According to DFT-PBEsol, the CrTaC₂ (110) surface in P4/mmm (d_slab = 4.3 Å) (remark: doubtful) has a spin polarization around the Fermi energy of 8.57 % and a largest local magnetic moment (spin contribution) of 0.383 μB. At the DFT-r2SCAN level, Hᵢ× in Ba₅InAl₅ in P6̄m2 (33 atoms/cell) shows a density of states within about 0.4 eV of the Fermi energy of 0.555 states/eV per atom. At the DFT-r2SCAN level, Cd_{In} (next to 2 Ga and 10 In) in In₆Ga in C2/m (1/24 substitution) shows a density of states within about 0.4 eV of the Fermi energy of 0.373 states/eV per atom. According to DFT-PBEsol, As_{N} (site 2 of 3) in Zr₆CN₅ in C2/m (with 6.67% arsenic) has a density of states within about 0.4 eV of the Fermi energy of 0.310 states/eV per atom. According to DFT-PBEsol, CaIrP in I4₁md has a wavenumber of the lowest-lying optical phonon at the Brillouin zone centre (negative if imaginary) of 75.15 1/cm. At the DFT-r2SCAN level, Pd₃PtSi₈ in C2/m shows a mean atomic volume of 15.9 Å³/atom. According to DFT (LDA), the ordered Mg₀.₄Cd₀.₆Se₀.₆Te₀.₄ (112̄0) surface in R3m (d_slab = 8.8 Å) (remark: doubtful: it includes the strain energy of another functional's geometry) has a specific surface energy of 0.39 J/m^2. At the DFT-r2SCAN level, Ti₄C₂AsP in P6̄m2 shows a mean atomic volume of 12.9 Å³/atom. At the r2SCAN+rVV10 level, V_{Zn}× in FeIr₄ZnGa₂ in P4/mmm (32 atoms/cell) shows a density of states within about 0.4 eV of the Fermi energy of 0.276 states/eV per atom, a spin polarization around the Fermi energy of 16.98 %, a total spin moment per cell of 16.93 μB and a largest local magnetic moment (spin contribution) of 3.411 μB. At the SG4 level, Pb₂CN₂BrCl in Cm shows a harmonic average of the effective mass of holes over crystal directions of 0.621 m_e, a maximum zone-centre vibrational frequency of the computational cell of 1987 1/cm and a mixing energy relative to Pb₂CN₂Cl₂ and Pb₂CN₂Br₂ in the C2/m structure of 2.518 meV per atom. At the rev-vdW-DF2 level, V_{Sn}× in Pt₉InSn₂ in P4/mmm (supercell size: 24 atoms, reference: pure elements) (remark: doubtful: it includes the strain energy of another functional's geometry) shows an energy of formation of 2.18 eV. According to BEEF-vdW, V_{Ti}× in CsCl-type BeTi (in the beryllium-rich limit, using a cell of 64 atoms) (remark: doubtful) has an energy of formation of 2.27 eV. At the DFT-r2SCAN level, SmScO3 in Pnma shows a calculated electronic band gap of 1.01 eV. Experimentally, SmScO3 (Pnma) has a band gap of 5.55 eV (film, ellipsometry). According to DFT-HSE06, the (100) surface of Hf3Si2 in P4/mbm (10.5 Å film) has a WF of 3.82 eV. At the DFT-PBEsol level, Hf_{Pd}× in ScHfIrPd in F4̄3m (32 atoms/cell) shows a density of states within about 0.4 eV of the Fermi energy of 0.771 states/eV per atom. At the DFT (LDA) level, Ni₂Sn in P6₃/mmc (remark: doubtful: it includes the strain energy of another functional's geometry) shows a formation energy per atom of -0.07 eV/atom. At the DFT-PBEsol level, V_{Pd}× (next to 10 Pd and 2 Ta) in TaPd₇ in C2/m (32 atoms/cell) shows a density of states within about 0.4 eV of the Fermi energy of 0.605 states/eV per atom. At the DFT-r2SCAN level, TaCo8 in I4/mmm shows a density of states within about 0.2 eV of the Fermi energy of 0.947 states/eV per atom, a spin polarization around the Fermi energy of -67.17 % and a largest local magnetic moment (spin contribution) of 1.690 μB. According to DFT-r2SCAN, the Ta₂Co₃Si (101̄0) surface in P6₃/mmc (d_slab = 8.3 Å) has a calculated electronic band gap of 0.00 eV. According to DFT-r2SCAN, Ti_{P} in BaMnP₂S₈ in P3̄ (1/6 substitution) has an a-axis length of 5.927 Å, a lattice constant c of 8.634 Å, a mean dopant–neighbour distance over the 4 closest atoms of 2.254 Å and a per-atom volume change ΔV/V_0 of 1.170 %. According to DFT-PBEsol, Ti₂V₂AlN₃ in P6₃/mmc has a bulk modulus B of 230 GPa. At the N12 level, a two-dimensional (2D) nanosheet of ScSbSeTe₂ shows a calculated maximum bandgap in the neighbourhood of the Fermi energy of 0.838 eV and a calculated energy gap between occupied and unoccupied states of 0.838 eV. At the WC level, the InGa₂P₃ (100) surface in C2 (d_slab = 17.7 Å) shows an electron affinity χ of 3.97 eV. According to DFT-HSE06, Sr2UCuAgS5 in Cm (remark: doubtful: it includes the strain energy of another functional's geometry) has a mixing energy relative to Sr₂UCu₂S₅ and Sr₂UAg₂S₅ in the C2/m structure of 7.044 meV per atom.